Compound; Space group; Case; lab value; Functional; Result
1T-PtS₂; -; (101̄0) in-plane biaxial strain of +3%, no out-of-plane cell relaxation; -; HSE06+D3; calculated direct band gap 1.726 eV
NaCdIrH6; F-43m; at 5 GPa; -; r2SCAN+SOC; calculated direct band gap 4.022 eV
BaLaAgS₃; Cmcm; -1.5% uniaxial strain parallel to [001]; -; DD-RSH-CAM; calculated direct band gap 3.439 eV
chalcopyrite MgSiN2; I-42d; at 10 GPa; MgSiN2 (Pna21): smallest direct gap 6.35 eV (film, optical transmittance); TASK; calculated direct band gap 5.109 eV
YSeI; Pmmn; (001) biaxial strain, ε = -2%; -; TASK; calculated direct band gap 3.420 eV
W₃MoSe₈; P6̄m2; (0001) biaxial strain, ε = -1.2%; -; r2SCAN+rVV10; calculated direct band gap 1.455 eV
MgCd₄Se₅; I4̄m2; at the lattice parameters of MgCd₄S₅; -; N12-SX; calculated direct band gap 2.257 eV
RbIO₃; R3m; at the lattice parameters of CsIO₃; unstrained RbIO3 (R3m): optical gap 4.0 eV (at an unstated temperature); HSE06; calculated direct band gap 4.428 eV
Al6P5As; C222; +2.4% uniaxial strain along [010]; -; HSE06; calculated direct band gap 2.140 eV
MgZnO₂; R3̄m; -; MgZnO2 (alloy, P63mc): band gap 4.5 eV (film); r2SCAN0; calculated direct band gap 6.068 eV
Cs2NaInBr4; P2/m; -; -; HSE06; calculated direct band gap 3.764 eV
Hf₂N₂S; P3̄m1; -; -; AM05; calculated direct band gap 1.912 eV
2H-MoTe2; P63/mmc; -1% uniaxial strain along [0001]; unstrained MoTe2 (P63/mmc): smallest direct gap 1.03 eV (room-temperature photoluminescence); LDA; calculated direct band gap 1.091 eV
KRbTe; F4̄3m; -; -; WC; calculated direct band gap 2.319 eV
LiYAuAl; F4̄3m; -; -; TASK; calculated direct band gap 1.517 eV
Zn₄Sn₃GeN₈; P1; under 10 GPa; -; AM05; calculated direct band gap 0.796 eV
GaAl2As3; P3m1; on the lattice of InAl2As3; -; HSE06; calculated direct band gap 1.503 eV
ScInN₂; P3m1; -3% uniaxial strain parallel to [11̄00]; -; rSCAN; calculated direct band gap 1.696 eV
Hf₂N₂Se; P3̄m1; -; -; B3PW91; calculated direct band gap 3.206 eV
CO2; C2; -1% biaxial strain in the (001) plane; -; PBEsol; calculated direct band gap 7.745 eV
3R-CuAlO₂; -; +0.8% uniaxial strain parallel to [112̄0]; -; HSE06; calculated direct band gap 4.007 eV
In₂O₃; P6₃/mmc; -; In2O3 (cubic, Ia-3): band gap 2.8 eV (direct); PBEsol; calculated direct band gap 1.022 eV
CsPbI3; I4/mcm; -; -; LDA; calculated direct band gap 1.399 eV
HgCd₂ZnTe₄; I4̄; -; -; PBEsol; calculated direct band gap 0.372 eV
GaAl2As2Sb; I-4m2; -; -; M06; calculated direct band gap 2.133 eV
AlB₂P₂Sb; P3m1; -; -; HSE06; "calculated direct band gap 1.355 eV; hole effective mass mh* harmonically averaged over directions 0.283 m0; G_VRH 82.34 GPa; aggregate Young's modulus Y (VRH) 198.2 GPa; elastic stiffness c11 222.6 GPa; elastic stiffness c12 51.32 GPa"
Sn₂SSe₃; C2; -; -; PBEsol0; calculated direct band gap 2.979 eV
Ga₂Sc₂AlN₅; R3m; under 3 GPa; -; DD-r2SCANH; calculated direct band gap 2.675 eV
MgZnSe₂; P3m1; under 4.5 GPa; -; LDA; calculated direct band gap 1.835 eV
Sc₂InGaN₄; Pm; at the lattice parameters of Sc₂InAlN₄; -; HSE06; calculated direct band gap 2.880 eV
SrNiTeO6; P312; +1.2% biaxial strain in the (0001) plane; -; DD-RSH-CAM+SOC; calculated direct band gap 4.751 eV
2-MnP4; P-1; +2% biaxial strain in the (010) plane; unstrained MnP4 (monoclinic 8-layer (8L), C2/c): band gap 0.28 eV (single crystal, thermal gap, twice the resistivity activation energy, resistivity vs temperature); HSE06; "calculated direct band gap 1.808 eV; E(ε) − E(0) 13.57 meV atom⁻¹; average in-plane stress (tensile positive) 7.236 GPa"